[DFT (PBEsol)] Ni2PtPd (space group C2/m), -1% biaxial strain in the (001) plane: net magnetic moment = 0.50 μB/atom
[DFT (PBE)] Lu₂Ge₂O₅ (space group #164), P = 4 GPa: volume = 13.7 Å³/atom
[DFT-LDA] La2GaAlO6 (space group C2/m), -1% biaxial strain in the (001) plane: calculated smallest direct gap = 3.941 eV
[PBE+rVV10L] ZrTaNb2N4 (space group R-3m), at 12 GPa: density of states within about 0.2 eV of the Fermi level = 0.375 states/eV per atom
[MACE-MPA-0 (machine-learned potential)] Ga₂SrO₄ (space group #9): formation energy = -2.38 eV/atom
[PET-OMAD-S (machine-learned potential)] TaVCN (space group P31m): elastic constant C44 = 159.5 GPa, Poisson's ratio (Hill average) = 0.242, longitudinal speed of sound in a polycrystal = 6.998 km/s, transverse speed of sound in a polycrystal = 4.081 km/s, elastic Debye temperature = 628.8 K
[PBE+D2] hcp Ag, initially HCP: volume = 17.6 Å³/atom; vs experimental value: volume = 17.81 Å³/atom (diffraction)
[HSE06@PBE] HfSiO₄ (space group #115): calculated smallest direct gap = 4.095 eV